Calculated properties

| Crystal | Space group | System | Method | Remark | Result | experiment |
|---|---|---|---|---|---|---|
| B19 TiPt | Pmma | - | r2SCAN | - | volume 15 Å³/atom | TiPt (Pm-3m): volume = 16.26 Å³/atom (diffraction) |
| CsRb2MgBr5 | Immm | (100) surface, 10.5 Å film | PBEsol | - | computed band gap 3.4 eV | - |
| ScSrP | P4/nmm | B_P center, substitution level 1/8 | PBEsol | - | density of states within about 0.4 eV of the Fermi level 0.834 states/eV per atom | - |
| Ru5Ti4Ge(101) slab | P4/mmm | film 6.0 angstroms in thickness | PBEsol | - | surface energy 3.0 J/m2 | - |
| Ti2MoCu | Fm-3m | (110) surface, 8.7 Å film | rev-vdW-DF2 | doubtful: it includes the strain energy of another functional's geometry | surface energy 2.3 J/m2 | - |
| Cu2NiGeO5 | C2/m | - | PET-OMat-S (machine-learned potential) | - | shear modulus (Hill average) 40.58 GPa; Young's modulus (Hill average) 108.0 GPa; highest zone-centre vibration of the computed cell 758.1 cm⁻¹; Poisson's ratio (Hill average) 0.331; longitudinal speed of sound in a polycrystal 5.585 km/s; transverse speed of sound in a polycrystal 2.807 km/s | - |
| Au6Cu5 | Immm | - | r2SCAN | - | energy of formation 0.0 eV/atom | - |
| Ga2In2IrSr | Pmma | v_Ir^{×} center, 24-site supercell | r2SCAN | - | density of states within about 0.4 eV of the Fermi level 0.284 states/eV per atom | - |
| GaInNSb(100) slab | Pmn2_1 | film 7.6 angstroms in thickness | r2SCAN | - | electron affinity 4.0 eV | - |
| NaTePO5 | P-1 | F_O center (site 5 of 5), substitution level 1/20 | r²SCAN0 | doubtful | computed widest gap near the Fermi level 2.665 eV | undoped NaTePO5 (P-1): band gap = 3.83 eV (powder, 298 K, UV-vis-NIR diffuse reflectance) |
| Ag2Cr2SbS6(010) slab | C2/m | film 16.1 angstroms in thickness | HSE06 | - | net moment 0.5 μB/atom | - |
| ZrMgN2(100) slab | Pnma | film 9.6 angstroms in thickness | HISS | - | electron affinity 1.8 eV | - |